lonsdaleite (C) in P63/mmc by SCC-DFTB+LJ (tight binding) -> volume 5.8 Å³ per atom [observed: volume 5.56 Å³/atom (diffraction)]
Ge₂SnSi₃N₈ in Cm by PET-OMat-S (machine-learned potential) -> volume 9.9 Å³ per atom
Ni3RuSi8 in Pm-3m by PET-OMat-S (machine-learned potential) -> volume 13.8 Å³ per atom
PbAl2SnO6 in R3 by SevenNet-0 (machine-learned potential) -> volume 11.3 Å³ per atom
CaMg in Cmmm by MACE-MPA-0 (machine-learned potential) -> volume 31.4 Å³ per atom
InGa₃Sb₃As in Amm2 by PET-OMat-S (machine-learned potential) -> volume 29.9 Å³ per atom
CSi₇ in R3m by PET-OMat-S (machine-learned potential) -> volume 17.8 Å³ per atom
alpha-cristobalite SiO₂ in P4₁2₁2 by MACE-MPA-0+D3(BJ) (machine-learned potential) -> volume 14.0 Å³ per atom [observed: volume 14.27 Å³/atom (diffraction)]
TiGeO₄ in Cmmm by rigid-ion Morse (force field) -> volume 9.9 Å³ per atom
Si₄Ge₃Sn in Cm by GFN1-xTB (tight binding) -> volume 23.9 Å³ per atom
Sb₂SSeTe in R3m by PET-OMAD-S+D3(BJ) (machine-learned potential) -> volume 25.4 Å³ per atom
defect chalcopyrite CdGa₂Se₄ in I-4 by GGA-PBE -> volume 27.0 Å³ per atom [observed: volume 25.28 Å³/atom (diffraction)]
LaPt5 in P6/mmm by GGA-PBEsol -> volume 18.2 Å³ per atom [observed: volume 18.42 Å³/atom (diffraction)]
Hf₂MoWFe₈ in P3m1 by PET-OMat-S (machine-learned potential) -> volume 13.0 Å³ per atom
AlGaN₂ in Cm by GGA-PBE -> volume 11.2 Å³ per atom
InB₂N₃ in Cmc2₁ by GGA-PBEsol -> volume 8.1 Å³ per atom
SrMgO₂ in Pnma by rigid-ion Morse (force field) -> volume 13.4 Å³ per atom
Ca₂AuN in Cmcm by r2SCAN+D4 -> volume 19.4 Å³ per atom [observed: volume 19.89 Å³/atom (diffraction)]
double perovskite Cs₂AgInBr₆ in Fm-3m by r²SCAN -> volume 33.9 Å³ per atom
Zr₂N in P4₂/mnm by PET-OMat-S (machine-learned potential) -> volume 16.2 Å³ per atom
Cd₃HgSe₄ in Pc by GGA-PBEsol -> volume 28.5 Å³ per atom
Co₆Ni₂Si₃Ge in Pm by r²SCAN -> volume 10.7 Å³ per atom
SnSi₂GeO₈ in P1 by DFT-LDA (remark: doubtful: it relaxed to a cell whose proportions differ from the given one's by over 8%) -> volume 12.8 Å³ per atom
Ru₂IrNi₂Al₅ in P4mm by GGA-PBEsol -> volume 12.7 Å³ per atom
Cd₂SSe in P-4m2 by PET-OMat-S+D3(BJ) (machine-learned potential) -> volume 26.9 Å³ per atom
Fe in Fm-3m by GGA-PBE (remark: doubtful) -> volume 10.4 Å³ per atom [observed: Fe (Im-3m): volume 11.70 Å³/atom (8 K, diffraction)]
HfS₂ in C2/m by PBE+D3(BJ) -> volume 21.6 Å³ per atom
La₄Hf₃ZrO₁₄ in R-3m by GGA-PBE -> volume 14.5 Å³ per atom
BiSeI in Pnma by GGA-PBE -> volume 37.7 Å³ per atom [observed: volume 32.34 Å³/atom (293 K, diffraction)]
CdMg3Se2Te2 in Cmm2 by PET-OMAD-S+D3(BJ) (machine-learned potential) -> volume 28.9 Å³ per atom
CoPtCu₅ in Cm by EAM (force field) -> volume 11.7 Å³ per atom
InAlSn₄P₂ in P-6m2 by GGA-PBE -> volume 24.7 Å³ per atom